DFT results

| Compound | Symmetry | Case | experimental value | Theory | Mean atomic volume [Å^3/atom] |
|---|---|---|---|---|---|
| ScCoTe | F-43m | - | - | SevenNet-l3i5 (machine-learned potential) | 18.6 |
| TaWMoAs3 | Amm2 | - | - | GGA-PBEsol | 16.3 |
| ScBN2 | P3m1 | - | - | GGA-PBE | 10.3 |
| ScGa2AlO6 | R3 | -2.25% biaxial strain in the (0001) plane | - | GGA-PBEsol | 9.6 |
| MgLa2TiO6 | R-3 | - | MgLa2TiO6 (P21/c): volume = 12.10 Å³/atom (diffraction) | revPBE | 12.7 |
| Na2Mn3VO8 | R-3m | - | - | PET-OMat-S (machine-learned potential) | 11.8 |
| In2AlAsSb2 | I-4m2 | - | - | GGA-PBEsol | 30.6 |
| PtHg2 | P4/mmm | uniaxial [110] strain of +1.5% | unstrained PtHg2 (P4/mmm): volume = 21.33 Å³/atom (diffraction) | r²SCAN | 22.6 |
| ordered Sc0.75Al0.25N | P21/m | -3.6% (001) biaxial strain | - | r²SCAN | 10.1 |
| W4CoAl7 | Imm2 | - | - | GGA-PBE | 14.9 |
| rock-salt BaS | Fm-3m | under 0.5 GPa pressure | BaS (Fm-3m) at ambient pressure: volume = 32.58 Å³/atom (diffraction) | r²SCAN | 32.7 |
| AlGaCO | R3m | under 10 GPa pressure | - | r²SCAN | 11.2 |
| Sr2TiZrO6 | P4/mmm | - | - | GGA-PBE | 13.5 |
| Co3PdSi4 | R3 | uniaxial [0001] strain of +1.5% | - | GFN1-xTB (tight binding) | 12.3 |
| MoAl3 | I4/mmm | uniaxial [110] strain of +1.6% | unstrained MoAl3 (Cm): volume = 15.11 Å³/atom (diffraction) | SevenNet-l3i5 (machine-learned potential) | 15.3 |
| rock-salt ZrN | Fm-3m | - | volume = 11.99 Å³/atom (diffraction) | LDA | 11.6 |
| Ti2GaB | P63/mmc | - | - | PET-OMAD-S (machine-learned potential) | 14.3 |
| Ni5AuZn6 | Pmmm | +2% biaxial strain in the (100) plane | - | LDA | 11.7 |
| BaGeCO | P3m1 | - | - | PW91 | 18.1 |
| PrOCl | P4/nmm | +1.5% (001) biaxial strain | unstrained PrOCl (P4/nmm): volume = 18.63 Å³/atom (diffraction) | LDA | 17.3 |
| MgSn5O6 | Cm | under 20 GPa pressure | - | MACE-MPA-0+D3(BJ) (machine-learned potential) | 13.4 |
| In3Ga3WO12 | R3 | +2% biaxial strain in the (0001) plane | - | PET-OMat-S (machine-learned potential) | 12.1 |
| NaO3Cl | P213 | - | volume = 14.05 Å³/atom (diffraction) | GGA-PBEsol | 14.1 |
| ordered GaSe0.625S0.375 | P3m1 | +1% (0001) biaxial strain | - | PBE+D3(BJ) | 23.7 |
| InN | - | - | volume = 15.39 Å³/atom (diffraction) | SevenNet-0 (machine-learned potential) | 16.1 |
| PbSiGe2 | P3m1 | - | - | PET-MAD-S 1.6 (machine-learned potential) | 26.4 |
| MoSSe | P-6m2 | - | - | rev-vdW-DF2 | 19.1 |
| CuPt-ordered In0.5Ga0.5Sb | - | -2% (11-20) biaxial strain | - | PET-OMat-S (machine-learned potential) | 32.5 |
| TiSn3O8 | Immm | - | - | GGA-PBE | 12.1 |
| Pt2CuAl | P4/mmm | uniaxial [110] strain of +1.5% | - | PET-OMAD-S (machine-learned potential) | 13.7 |
| CdSb | Pbca | +1.5% (001) biaxial strain | unstrained CdSb (Pbca): volume = 28.46 Å³/atom (diffraction) | PBE+D3 | 29.8 |
| Ca2CuO3 | Immm | - | volume = 12.56 Å³/atom (diffraction) | r²SCAN | 12.5 |